Computed values

crystal; symmetry; experiment; functional; remark; formation enthalpy [eV per atom]
SiGeO4; Cmmm; -; PW91; doubtful: it includes the strain energy of another functional's geometry; -2.09
Hf2ZrTiO8; P2/m, #10; -; MACE-MPA-0 (machine-learned potential); -; -3.50
behierite (BTaO4); -; -; DFT (PBE); -; -2.69
CdHgSe2; P3m1; -; MACE-MPA-0 (machine-learned potential); -; -0.43
GeSi5; C2/m; -; SCAN; doubtful: it includes the strain energy of another functional's geometry; 0.01
NbZrN2; P-6m2; -; PET-MAD-S 1.6 (machine-learned potential); -; -1.66
Pb4SSe2Te; Cm, #8; -; WC; doubtful: it includes the strain energy of another functional's geometry; -0.43
PtNiGeSi; Pmn21, #31; -; PET-OMat-S (machine-learned potential); -; -0.44
orthorhombic IrSi; -; formation enthalpy -127.6 kJ/mol, or -0.6612 eV/atom (powder, high-temperature mixing calorimetry); SevenNet-l3i5 (machine-learned potential); -; -0.70
InGaSe2; P-3m1, #164; -; r2SCAN+D4; doubtful: it includes the strain energy of another functional's geometry; -0.64
TaNb2AlCN3; Pmm2, #25; -; DFT (PBEsol); doubtful: it includes the strain energy of another functional's geometry; -0.96
Ta2NbSi6; C222; -; PET-OMAD-S (machine-learned potential); -; -0.61
Ir5CoAl6; Cmmm; -; r2SCAN meta-GGA; doubtful: it includes the strain energy of another functional's geometry; -0.97
InGaO3; R32, #155; -; r2SCAN meta-GGA; doubtful: it includes the strain energy of another functional's geometry; -1.91
TaWSi4; C2/m, #12; -; DFT (PBE); doubtful: it includes the strain energy of another functional's geometry; -0.37
TaNbO5; P1, #1; -; r2SCAN+D3(BJ)-ATM; doubtful: it includes the strain energy of another functional's geometry; -2.93